Calculated properties

PBEsol predicts that AlMo2Re2Zn (space group No. 8) (biaxially strained by +1.2% in the (100) plane) has a cell parameter a of 9.361 Å, a lattice parameter b of 3.163 Å, a unit cell dimension c of 6.349 Å, a mass density of 12.34 g/cm3, a nearest-neighbor distance averaged over all atoms of 2.633 Å and a smallest first-neighbour distance of zinc of 2.695 Å.

PBE predicts that ordered PbTi0.5Zr0.5O3 (space group No. 123) has a cell parameter a of 4.101 Å, a unit cell dimension c of 8.114 Å, a mass density of 7.903 g/cm3 and a nearest-neighbor distance averaged over all atoms of 2.163 Å.

PBE predicts that MoNi2P12 (space group No. 15) has a cell parameter a of 16.55 Å, a lattice parameter b of 5.740 Å, a unit cell dimension c of 10.47 Å and a cell angle beta (conventional cell) of 115.9 deg.

PBE+U gives GdIr2Si (space group No. 62) a cell parameter a of 7.098 Å, a lattice parameter b of 7.044 Å and a unit cell dimension c of 5.520 Å.

PBEsol predicts that La2MgO6Ti (space group No. 14) has a cell parameter a of 5.524 Å, a lattice parameter b of 5.573 Å, a unit cell dimension c of 9.567 Å, a mass density of 6.151 g/cm3, a nearest-neighbor distance averaged over all atoms of 2.052 Å and a cell angle beta (conventional cell) of 125.2 deg. In the lab, it shows a = 5.564 Å (powder XRD, on the paper's own axes).

r2SCAN predicts that ordered Sn0.5Si2Ge1.5C (space group No. 8) has a cell parameter a of 12.22 Å, a lattice parameter b of 3.660 Å, a unit cell dimension c of 9.003 Å, a mass density of 4.482 g/cm3, a nearest-neighbor distance averaged over all atoms of 2.083 Å and a cell angle beta (conventional cell) of 119.5 deg.

PBE+U gives Ba4Zr3MnO12 (space group P4/mmm) a cell parameter a of 4.199 Å and a unit cell dimension c of 16.55 Å.

PBE gives ordered FeCoSb0.5As0.5 (space group No. 216) a cell parameter a of 11.26 Å.